DFT results

Formula	Symmetry	System	Method	Remark	Highest-frequency Γ mode without LO–TO splitting [cm^-1]	experiment
AgPt	P4/nmm	constrained to the RuPt lattice	DFT-r2SCAN	without LO-TO splitting	244	-
Pd3AgCu2	P-3m1	+3.6% shear strain between [11-20] and [0001]	EAM (force field)	without LO-TO splitting	236	-
W6SiAs	Pm-3	-	DFT-HSE06	without LO-TO splitting	309	-
Ba2CuAgCd2S5	Cm	+2.25% biaxial strain in the (001) plane	DFT-r2SCAN	without LO-TO splitting	302	-
manganese aluminum germanide	I4mm	constrained to the MnAlSi lattice	HISS	without LO-TO splitting	476	-
KNa2Hg3SbP	R3m	on the lattice of KNa2Au3SbP	DFT-PBEsol	without LO-TO splitting	257	-
WAlO4	Cmmm	-1.5% [001] uniaxial strain	DFT-r2SCAN	without LO-TO splitting	894	-
Ti4RuPd	P4/mmm	-1% (001) biaxial strain	HISS	without LO-TO splitting	360	-
CsLiHfF6	P312	-	DFT-PBEsol	without LO-TO splitting	577	-
WRuCoPt	Pmmm	constrained to the WRuCoNi lattice	PET-OMat-S (machine-learned potential)	without LO-TO splitting	266	-
Ti2Mo2Pt	I4/mmm	-	PET-OMat-S (machine-learned potential)	without LO-TO splitting	296	-
cubic potassium metatantalate	-	P4mm starting geometry	DFT-PBEsol	without LO-TO splitting	533	highest zone-centre phonon 543 cm⁻¹ (powder, 300 K, infrared reflectivity)
AcTlSe2	R-3m	-	DFT-r2SCAN	without LO-TO splitting	141	-
GdSnAl3	I4mm	constrained to the GdGaAl3 lattice	DFT-HSE06	without LO-TO splitting	416	-
Cs3Ag2Br	P4/mmm	-	SevenNet-l3i5 (machine-learned potential)	without LO-TO splitting	75	-
Rb2CaCl2I2	I4/mmm	at 3 GPa	DFT-r2SCAN	without LO-TO splitting	352	-
Hf3Fe2Ni	P4/mmm	+1% [100] uniaxial strain	DFT-PBEsol	without LO-TO splitting	223	-
Ge3SnS2Se2	Cmmm	-	DFT-HSE06	without LO-TO splitting	224	-
epsilon1-tricopper germanide	Pmmn	+0.75% (001) biaxial strain	DFT-PBEsol	without LO-TO splitting	237	-
ScAl2N3	Cmc21	-	DFT-r2SCAN	without LO-TO splitting	797	-
GeCl3	R-3	constrained to the SiCl3 lattice	HSE06+D3	without LO-TO splitting	436	-
K2Na2GeO4	C2/m	-	DFT-HSE06	without LO-TO splitting	562	-
CuSi2P3	Imm2	-	PET-OMAD-S (machine-learned potential)	without LO-TO splitting	515	-
Mo2PtNi	Pmmm	-	DFT-PBEsol	without LO-TO splitting	262	-